Calculated properties

## half-Heusler BiNiY
PBEsol results
lattice parameter a: 6.391 Å
mass per unit volume: 9.073 g/cm³
average nearest-neighbor distance: 2.767 Å
closest atom–atom distance: 2.767 Å
measured: a = 6.41 Å (half-Heusler (MgAgAs type), single crystal, X-ray diffraction)

## VWS4 [P-6m2], Br_S (next to 3 V), 6.25% Br
PBE+D3(BJ) results
lattice parameter a: 3.150 Å
c: 11.99 Å
average of the 3 shortest interatomic distances from the doping site: 2.538 Å
ΔV/V (per-atom volumes): 1.526 %

## ZnMg2O3 [C2/c]
PBE results
lattice parameter a: 5.245 Å
unit cell dimension b: 9.064 Å
c: 5.249 Å

## aluminium niobate [Pbcn], Zn_Al, 1 in 8
r2SCAN results
lattice parameter a: 4.487 Å
unit cell dimension b: 11.37 Å
c: 4.777 Å
average of the 6 shortest interatomic distances from the doping site: 2.025 Å
ΔV/V (per-atom volumes): 1.181 %

## Cu3Sn [P63/mmc]
PBEsol results
lattice parameter a: 5.492 Å
c: 4.236 Å
mass per unit volume: 9.284 g/cm³
average nearest-neighbor distance: 2.601 Å
closest atom–atom distance: 2.565 Å
measured: Cu3Sn (phase not stated): density 8.9 g/cm³ (298 K)

## wurtzite InN [P63mc], S substituting for N, 4.17% S
PBEsol results
lattice parameter a: 3.562 Å
c: 5.767 Å
average of the 4 shortest interatomic distances from the doping site: 2.501 Å
ΔV/V (per-atom volumes): 2.377 %

## Zr3Hf2N5 [C2/m]
PBEsol results
lattice parameter a: 10.65 Å
unit cell dimension b: 3.200 Å
c: 7.847 Å

## delafossite copper indium oxide [R-3m], Mg_Cu, 1 in 7
PBE results
lattice parameter a: 3.368 Å
c: 17.70 Å
average of the 2 shortest interatomic distances from the doping site: 1.906 Å
ΔV/V (per-atom volumes): 1.553 %